SiGe<sub>3</sub> in P3m1, +1% biaxial strain in the (0001) plane by GFN1-xTB (tight binding) (remark: doubtful: the gap is so narrow that the bands may be crossed or inverted) → calculated energy gap 0.10 eV
Mn3Ni3AsP2 in P-6 by SevenNet-l3i5 (machine-learned potential) (remark: not the ground state) → wavenumber of the lowest-lying optical phonon at the Brillouin zone centre (negative if imaginary) 134.0 cm⁻¹
L10 iron platinum in P4/mmm by revTPSS → net magnetization 1.64 μ_B/atom; vs expt.: net moment 1.7 μB/atom
Ga<sub>4</sub>Pt<sub>4</sub>YLa in P4mm, -1% biaxial strain in the (001) plane by DFT (PBEsol) (remark: doubtful) → DOS(E<sub>F</sub>) 0.618 states/eV per atom
In2GaP2Sb in P3m1 by DFT (PBE) → lattice parameter a 4.260 Å, unit-cell parameter c 10.59 Å, mass per unit volume 4.822 g/cm³, average nearest-neighbor distance ⟨d<sub>NN</sub>⟩ 2.581 Å
S (elemental sulfur) in P3<sub>1</sub>21 by DFT-LDA → mass per unit volume 2.507 g/cm³, average nearest-neighbor distance ⟨d<sub>NN</sub>⟩ 2.081 Å, lattice parameter a 4.080 Å, unit-cell parameter c 4.421 Å, average nearest-neighbor distance at the 2-coordinate S site 2.081 Å; vs expt.: S (octahedral (orthorhombic), Fddd): density 2.07 g/cm³ (273 K)
V<sub>2</sub>YCsO<sub>7</sub> in Pmc2<sub>1</sub> by DFT (r2SCAN) → largest local spin magnetic moment μ<sub>spin</sub> 0.000 Bohr magnetons
ScCu2 in I4/mmm by PET-MAD-S 1.6 (machine-learned potential) (remark: without LO-TO splitting) → highest Γ-point phonon frequency 254 cm⁻¹
BiLiO<sub>2</sub> in P4mm, +4.5% biaxial strain in the (100) plane, other dimensions held by PBE0@PBE (remark: doubtful: the step to a band edge, which was taken from another method's bands, may not hold here) → calculated energy gap 3.00 eV
Ti3C2 MXene in P63/mmc by MACE-MPA-0 (machine-learned potential) → ΔH<sub>f</sub> -0.73 eV atom⁻¹
paraelectric lithium metaniobate, +2% uniaxial strain along [1-100] by DFT (PBEsol) → lattice parameter a 5.257 Å, unit-cell parameter c 13.55 Å, mass per unit volume 4.595 g/cm³, average nearest-neighbor distance ⟨d<sub>NN</sub>⟩ 1.980 Å, shortest Nb–neighbor distance in the first coordination shell 1.975 Å, distance from niobium to the furthest atom in its first coordination sphere 1.988 Å; vs expt.: unstrained LiNbO3 (R-3c): a = 5.138, c = 13.499 Å (diffraction); unstrained LiNbO3 (trigonal 3m, R3c): density 4.64 g/cm³ (single crystal)
Al<sub>2</sub>YLaO<sub>6</sub> in P4/mmm by hybrid DFT (HSE06) → calculated energy gap 4.55 eV
tetragonal barium dioxide in I4/mmm, +2% uniaxial strain along [100] by GW (G0W0@PBE) → calculated direct gap E<sub>g</sub>,dir 3.831 eV
WNbCN in Pmm2, +4.5% shear strain between [010] and [001] by DFT (PBE) → average nearest-neighbor distance ⟨d<sub>NN</sub>⟩ 2.189 Å, shortest Nb–neighbor distance in the first coordination shell 2.229 Å, distance from niobium to the furthest atom in its first coordination sphere 2.265 Å
Ba2LaTaO6 in R-3 by DFT (r2SCAN) → hole effective mass (harmonic mean over directions) 1.528 m₀
filled skutterudite Fe<sub>4</sub>LaP<sub>12</sub>, +0.75% biaxial strain in the (001) plane by DFT (PBEsol) (remark: doubtful) → N(E) within ~0.4 eV of E<sub>F</sub> 0.295 states/eV per atom
Al<sub>3</sub>P<sub>2</sub>As in P3m1 by MS2 → effective mass of electrons 0.33 m₀
WFe<sub>6</sub>Ba<sub>4</sub>O<sub>16</sub> in C2 by PBE+U → net magnetization 0.00 μ_B/atom
Pd<sub>2</sub>Pt<sub>2</sub>GeSi<sub>3</sub> in Pm, at 10 GPa by DFT (r2SCAN) → distance from platinum to the furthest atom in its first coordination sphere 2.929 Å, relative change in volume ΔV/V<sub>0</sub> -5.107 %
B2 ZnNi, on the lattice of NiMn by DFT (r2SCAN) → N(E) within ~0.2 eV of E<sub>F</sub> 0.422 states/eV per atom, Fermi velocity averaged over the Fermi surface 5.683 10⁵ m/s, spin polarisation in the vicinity of the Fermi level 8.96 %, largest local spin magnetic moment μ<sub>spin</sub> 0.228 Bohr magnetons
Al<sub>8</sub>Cu<sub>3</sub>Ti in C222 by DFT (PBEsol) → cell volume per atom 15.5 Å^3/atom
AuNi<sub>2</sub>Ti in Fm-3m by MACE-MPA-0 (machine-learned potential) → ΔH<sub>f</sub> -0.29 eV atom⁻¹
hexagonal-diamond germanium in P6<sub>3</sub>/mmc by GFN1-xTB (tight binding) → K<sub>0</sub> 70 GPa; vs expt.: Ge (diamond, Fd-3m): bulk modulus 77.2 GPa (298 K)
MgSiN2 in P-6m2 by DFT-LDA → N(E) within ~0.2 eV of E<sub>F</sub> 0.623 states/eV per atom, Fermi velocity averaged over the Fermi surface 2.087 10⁵ m/s